Simulation summary

Task: estimate the DFT-PBEsol result for tetragonal Fe2AsO5 (I4_1/amd) (on the lattice of Fe2PO5) (remark: doubtful).
Answer: electronic density of states near the Fermi level (within about 0.4 eV) 0.361 states/eV per atom

Q: What does CHGNet 0.3.0+D3(BJ) (machine-learned potential) give for cubic EuBaHfTiO6 (F-43m) (-3% biaxial strain in the (001) plane)?
A: The E_strain is 27.23 meV/atom and the average of the two in-plane principal stresses (tension taken as positive) is -12.02 GPa.

Task: estimate the DFT-r2SCAN result for tetragonal PdPb2 (I4/mcm) (+4.5% biaxial strain in the (001) plane).
Answer: ε_zz (z normal to the (001) plane) -3.802 %

Q: What does DFT-PBEsol give for spinel manganese gallate (+3% uniaxial strain along [110])?
A: The average volume per atom is 11 Å3/atom.

Task: estimate the DFT (LDA) result for orthorhombic SnOHCl (Pmm2).
Answer: calculated lowest direct bandgap 1.192 eV

Q: What does PET-OMAD-S+D3(BJ) (machine-learned potential) give for trigonal ordered Mg0.5Zn0.5Se (P3m1)?
A: The formation enthalpy is -0.9 eV/atom.

Task: estimate the PW91 result for cubic NiFe (Pm-3m).
Answer: electronic density of states near the Fermi level (within about 0.2 eV) 1.539 states/eV per atom, mean Fermi speed 2.678 10⁵ m/s, spin polarization near the Fermi level -78.48 % and maximum spin magnetic moment on a single atom 2.728 μ_B
As measured, Fe0.5Ni0.5 (alloy, Fm-3m) has an ordered moment of 2.6 μB (for Fe, neutron diffraction and magnetometry).

Q: What does DFT-PBE give for rhombohedral ScGa2AlO6 (R3) (+4.5% shear strain between [0001] and [11-20])?
A: The avg. NN distance r_NN is 1.937 angstrom, the shortest center-to-vertex distance in the Sc coordination polyhedron is 2.028 angstrom and the longest Sc bond length in the first coordination shell is 2.235 angstrom.

Q: What does DFT-PBEsol give for tetragonal niobium phosphide (I4_1md) (+2% biaxial strain in the (001) plane)?
A: The calculated band gap E_g is 0.0 eV.
As measured, unstrained NbP (I41md) has a band gap of 0 eV (a metal, no gap).

Q: What does DFT-PBE give for trigonal SnGe4Si (P3m1)?
A: The average volume per atom is 26 Å3/atom.

Task: estimate the DFT-PBEsol result for ilmenite-type LiAsO3 (R-3).
Answer: average volume per atom 10 Å3/atom
In experiments on it, the volume is 9.48 Å³/atom (diffraction).

Task: estimate the GFN1-xTB (tight binding) result for monoclinic ordered Si0.5Sn0.5 (C2/m).
Answer: average volume per atom 27 Å3/atom

Task: estimate the DFT-HSE06 result for a 2D sheet of chromium thiophosphate.
Answer: calculated band gap E_g 2.2 eV

Task: estimate the DFT-PBEsol result for rhombohedral PtFe3SiS2 (R-3m).
Answer: ρ 7.951 g/cm3, avg. NN distance r_NN 2.299 angstrom, unit-cell parameter a 4.853 angstrom, unit cell dimension c 13.97 angstrom and average nearest-neighbor distance at the 2-coordinate Fe site 2.190 angstrom

Task: estimate the DFT-PBEsol result for cubic NbCo (Pm-3m).
Answer: ρ 8.977 g/cm3, avg. NN distance r_NN 2.633 angstrom, unit-cell parameter a 3.040 angstrom and average nearest-neighbor distance at the 8-coordinate Nb site 2.633 angstrom

Task: estimate the LAK result for tetragonal Ba2NbZrO6 (P4/mmm) (on the lattice of Pb2NbZrO6).
Answer: electronic density of states near the Fermi level (within about 0.2 eV) 0.237 states/eV per atom

Q: What does DFT (LDA) give for rhombohedral aluminum antimonide (R-3m) (at 4 GPa)?
A: The lowest zone-center optical phonon frequency (negative if imaginary) is 68.20 cm⁻¹.

Q: What does PBE+D3(BJ) give for Al3GaP4 (P-43m)?
A: The average volume per atom is 20 Å3/atom.

Task: estimate the optB88-vdW result for rhombohedral ordered InSe0.5S0.5 (R3m) (+1.5% biaxial strain in the (0001) plane).
Answer: lowest zone-center optical phonon frequency (negative if imaginary) 40.74 cm⁻¹

Q: What does DFT-PBE give for 4H-zinc sulphide (P6_3mc) (started as P63mc (form 1))?
A: The formation enthalpy is -0.8 eV/atom.
Experiment gives ZnS (phase not stated) a formation enthalpy of -205.6 kJ/mol, or -1.065 eV/atom (298 K).

Q: What does Buckingham (force field) give for fluorite TiO2 (Fm-3m)?
A: The ΔE (vs. C2/m phase) is 39.36 meV/atom.

Q: What does RPBE give for tetragonal ScAgZr2O6 (I-42m) (remark: doubtful: it includes the strain energy of another functional's geometry)?
A: The formation enthalpy is -2.6 eV/atom.

Q: What does DFT-PBEsol give for AuCu3Sn4 (C2/m)?
A: The unit-cell parameter a is 12.50 angstrom, the b-axis lattice constant is 4.194 angstrom, the unit cell dimension c is 7.217 angstrom, the ρ is 9.259 g/cm3, the avg. NN distance r_NN is 2.589 angstrom and the β (conventional cell) is 125.1 degrees.

Task: estimate the DFT-PBEsol result for orthorhombic FePt2Ni (Pmmm).
Answer: electronic density of states near the Fermi level (within about 0.2 eV) 1.074 states/eV per atom, mean Fermi speed 3.153 10⁵ m/s, spin polarization near the Fermi level -30.94 % and maximum spin magnetic moment on a single atom 2.941 μ_B

Q: What does DFT (LDA) give for rhombohedral SnPbSi6 (R3m)?
A: The formation enthalpy is 0.2 eV/atom.

Task: estimate the DFT-PBEsol result for LiCuIBr (P3m1) (remark: doubtful).
Answer: harmonic mean of the directional hole effective masses 0.580 m₀

Task: estimate the DFT-PBEsol result for hexagonal BaSnS3 (P6_3/mmc).
Answer: ρ 4.666 g/cm3, avg. NN distance r_NN 2.718 angstrom, unit-cell parameter a 6.813 angstrom, unit cell dimension c 6.236 angstrom and average nearest-neighbor distance at the 6-coordinate Sn site 2.546 angstrom
Experimentally, BaSnS3 (monoclinic) has a density of 4.14 g/cm³ (experimental).

Task: estimate the rev-vdW-DF2 result for hexagonal CrVSe2Te2 (P-6m2) (-1.5% biaxial strain in the (0001) plane).
Answer: ε_zz (z normal to the (0001) plane) 1.091 %

Q: What does DFT-r2SCAN give for trigonal CoAgAl (P3m1)?
A: The electronic density of states near the Fermi level (within about 0.2 eV) is 0.331 states/eV per atom, the mean Fermi speed is 5.902 10⁵ m/s, the spin polarization near the Fermi level is 4.32 % and the maximum spin magnetic moment on a single atom is 1.554 μ_B.

Task: estimate the PBE+D3(BJ) result for monoclinic ordered InSe0.75S0.25 (Pm).
Answer: bulk modulus K 28 GPa

Task: estimate the DFT-PBEsol result for hercynite (iron(II) aluminate) (+1.5% biaxial strain in the (001) plane).
Answer: total magnetic moment per atom 0.0 μB/atom

Task: estimate the HSE06@PBE result for tetragonal ordered ZnS0.5Se0.5 (P-4m2).
Answer: calculated band gap E_g 2.7 eV